crystal; symmetry; system; theory; energy of formation [eV/atom]; experiment
Y2CoSe; Cmcm; -; DFT-r2SCAN; -1.1; -
Fe3GaRh2O9; P63/mcm; -; r2SCAN+U; -1.5; -
Ga2Ge3N4; P-1; -; DFT-r2SCAN; -0.3; -
CrMoF7; P-1; -; r2SCAN+U+rVV10; -2.8; -
TiWSn4; F222; -; DFT-r2SCAN; 0.0; -
Cs(O2)2Cl; Cm; -; DFT-r2SCAN; -0.7; Cs(O2)2Cl (Pnma): formation enthalpy = -443.1 kJ/mol (298 K)
BaPdAs2; Cmcm; -; DFT-r2SCAN; -0.9; -
klockmannite CuSe; P63/mmc; -; r2SCAN+rVV10; -0.2; formation enthalpy = -39.6 kJ/mol (at 298 K, by calorimetry)
Ga3ZrO6; P21/c; -; DFT-r2SCAN; -2.5; -
C14 NbMn2; -; -; DFT-PBEsol; -0.1; formation enthalpy = -45.2 kJ/mol (at 298 K, by drop calorimetry)
PtB; P63/mmc; -; DFT-r2SCAN; 0.1; -
BiInO3; Pnma; NM calculation; DFT-r2SCAN; -1.5; -
BaRh2O4; Fd-3m; -; DFT-r2SCAN; -1.5; -
cubic Cs3Sb; Fm-3m; -; r2SCAN+rVV10; -0.6; -
CoBeSi; Cmcm; NM calculation; DFT-r2SCAN; -0.3; -
ZnSc2CrO6; C2/c; -; r2SCAN+U; -2.8; -
GeMo2N4; I-4m2; -; DFT-r2SCAN; -0.3; -
La3MoAs5; P63/mcm; -; r2SCAN+rVV10; -1.2; -
PtSnO; P-1; -; r2SCAN+rVV10; -1.1; -
SrW5Ge3; P-1; -; DFT-r2SCAN; -0.1; -
YTi4Mn2; I4/mmm; -; DFT-r2SCAN; 0.0; -
BiRuTaO7; P-1; -; r2SCAN+rVV10; -1.8; -
Ra2BaIrO6; P-1; -; DFT-r2SCAN; -2.2; -
BeO; Fm-3m; -; r2SCAN0; -2.5; BeO (bromellite, P63mc): formation enthalpy = -609.4 kJ/mol (298.15 K)